Computed values

orthorhombic TaNb2WP4 (Pmm2, no. 25)
functional: PBEsol
cell volume per atom: 15.2 Å³ per atom

monoclinic PbSn2ZnS4 (Cm, no. 8), +3% biaxial strain in the (100) plane, other dimensions held
functional: r²SCAN+SOC
calculated minimum direct band gap: 1.606 eV

Li2CaMgBr4Cl2 (P1)
functional: r²SCAN
frequency of the highest optical mode at Γ in the computed cell: 292.4 cm^-1
mixing enthalpy with respect to R3 Li2CaMgCl6 and R3 Li2CaMgBr6: 4.340 meV/atom

anti-CdCl2-type diyttrium carbide
functional: r²SCAN
min. optical phonon freq. at Γ (imag. as negative): 129.7 cm^-1

monoclinic CaAsPN4 (Cc, no. 9)
functional: r²SCAN
static relative permittivity: 12.0

tetragonal K2AlInTe4 (I-42m, no. 121)
functional: r²SCAN+D3(BJ)-ATM
remark: without LO-TO splitting
highest Γ-point phonon frequency: 306 cm^-1

rhombohedral CsInI2 (R-3m, no. 166)
functional: LDA
cell volume per atom: 45.1 Å³ per atom

Zr2S3Te (P3m1), on the lattice of Pt2S3Te
functional: rVV10
min. optical phonon freq. at Γ (imag. as negative): 68.90 cm^-1

orthorhombic Mo2RuNi (Pmmm, no. 47)
functional: revTPSS
DOS near E_F (about ±0.2 eV): 0.927 states/eV per atom
Fermi velocity averaged over the Fermi surface: 3.583 10⁵ m/s
energy relative to the P4/mmm phase: 50.11 meV/atom

monoclinic Pt2Pd2Co3Ni (C2/m, no. 12)
functional: PET-OMat-S (machine-learned potential)
bulk modulus K: 156 GPa

monoclinic La3YAl4S12 (Pm, no. 6)
functional: optB88-vdW
remark: doubtful: it includes the strain energy of another functional's geometry
heat of formation: -1.86 eV atom⁻¹

tetragonal Ac2NOCl (I-4m2, no. 119)
functional: r²SCAN
unit-cell parameter a: 4.235 Å
lattice parameter c: 13.47 Å
density: 7.144 g/cm^3
mean nearest-neighbor separation: 2.688 Å
mean Cl–neighbor distance (22 nearest neighbors): 3.975 Å

tetragonal LaPtAlSi2 (I4mm, no. 107)
functional: r²SCAN+D3(BJ)-ATM
DOS near E_F (about ±0.2 eV): 0.322 states/eV per atom

orthorhombic ordered AlP0.5Sb0.5 (Pmc21, no. 26)
functional: r²SCAN
unit-cell parameter a: 4.101 Å
b-axis lattice constant: 7.115 Å
lattice parameter c: 6.753 Å
density: 3.484 g/cm^3
mean nearest-neighbor separation: 2.452 Å
minimum distance from Al to its nearest neighbors: 2.379 Å

rhombohedral ordered Si2.5Ge1.5C (R3m, no. 160)
functional: MACE-MPA-0 (machine-learned potential)
cell volume per atom: 16.7 Å³ per atom

tetragonal BeZn3S4 (I-42m, no. 121)
functional: r²SCAN+D3(BJ)
remark: doubtful: it includes the strain energy of another functional's geometry
heat of formation: -1.08 eV atom⁻¹

hexagonal CsBC (P63/mmc, no. 194)
functional: PBEsol
DOS near E_F (about ±0.2 eV): 0.102 states/eV per atom
polycrystalline shear modulus in the Voigt-Reuss-Hill approximation: 84.68 GPa
Hill Young's modulus E_H: 203.4 GPa
single-crystal elastic constant C11: 344.8 GPa
single-crystal elastic constant C12: 98.03 GPa
single-crystal elastic constant C13: -0.85 GPa

GaAlP2 (I-42d)
functional: r²SCAN
energy relative to the R3m phase: 0.43 meV/atom

zircon-type lutetium orthovanadate (I41/amd, no. 141), +2.4% uniaxial strain along [001]
functional: HSE06
calculated E_gap: 4.40 eV
experimental value: unstrained LuVO4 (I41/amd): band gap 3.8 eV (single crystal)

Sr2PtZnN (P4/mmm), on the lattice of Sr2NiZnN
functional: PBEsol
calculated E_gap: 0.00 eV

trigonal Ga2AlBP4 (P3m1, no. 156), +3% biaxial strain in the (10-10) plane, other dimensions held
functional: HSE06
calculated E_gap: 1.24 eV

tetragonal Zr2Ag3 (P4/nmm, no. 129), +2% biaxial strain in the (100) plane
functional: PBEsol
DOS near E_F (about ±0.2 eV): 0.588 states/eV per atom
⟨σ_∥⟩ (tension positive): 1.537 GPa

trigonal SrAg2SeTe (P3m1, no. 156)
functional: r²SCAN
calculated minimum direct band gap: 0.790 eV

hexagonal titanium diboride
functional: r²SCAN+SOC
cell volume per atom: 8.5 Å³ per atom
experimental value: volume 8.55 Å³/atom (diffraction)

rhombohedral Zn5S2SeTe2 (R3m, no. 160), +1.5% uniaxial strain along [1-100]
functional: HSE06
calculated E_gap: 1.24 eV

As2SSe2 (R-3m)
functional: rVV10
heat of formation: -0.15 eV atom⁻¹

ZnCdO2 (I-42d), at 12 GPa
functional: r²SCAN
calculated minimum direct band gap: 0.473 eV

rhombohedral Ta2Ti3Mn (R-3m, no. 166)
functional: r²SCAN
DOS near E_F (about ±0.2 eV): 0.831 states/eV per atom

orthorhombic Ba3La (Pmm2, no. 25)
functional: mBEEF
DOS near E_F (about ±0.2 eV): 1.753 states/eV per atom

rhombohedral CaSc2ZrO6 (R3, no. 146), +3.6% shear strain between [11-20] and [0001]
functional: r²SCAN
calculated minimum direct band gap: 4.937 eV

LiB (P63/mmc)
functional: HSE06
DOS near E_F (about ±0.2 eV): 0.127 states/eV per atom

hexagonal AuZn5 (P-62m, no. 189)
functional: r²SCAN
cell volume per atom: 14.5 Å³ per atom